Compound	Space group	System	measured	Method	Result
calcium tin oxide (Ca2Sn3O8)	C2/m	uniaxially strained by -1% along [010]	-	DFT (r2SCAN)	lowest Γ-point phonon frequency excluding acoustic modes (imaginary reported as negative) 120.7 cm^-1; ⟨ε_∞⟩ 3.435; long-wavelength refractive index n_∞ averaged over polarisation directions 1.853
rutile-type SiO2	-	-	optical gap 8.75 eV (single crystal, 290 K, optical absorption threshold)	PBE0@PBE	calculated smallest valence-to-conduction band gap at the same k-point 8.256 eV
ordered Pb2HgSe1.5Te1.5	Cm	-	-	DFT (LDA)	V/N 27.8 Å³ per atom
ordered Ga0.2Al0.8P0.8As0.2	R3m	at the lattice parameters of GaAl4P4Sb	-	hybrid DFT (HSE06)	calculated energy band gap 2.15 eV
ordered Ga0.5Al0.5N	Pmn2_1	-	-	hybrid DFT (HSE06)	calculated energy band gap 4.29 eV
calcium tantalum oxide (Ca3Ta2O8)	C2/m	-	-	PET-OMat-S+D3(BJ) (machine-learned potential)	lowest Γ-point phonon frequency excluding acoustic modes (imaginary reported as negative) 41.73 cm^-1
silver titanium fluoride (Ag2TiF6)	P-31m	-	-	DFT (PBEsol)	calculated energy band gap 2.39 eV
intermetallic HfNi6Al	P-6m2	-	-	DFT (PBEsol)	V/N 11.8 Å³ per atom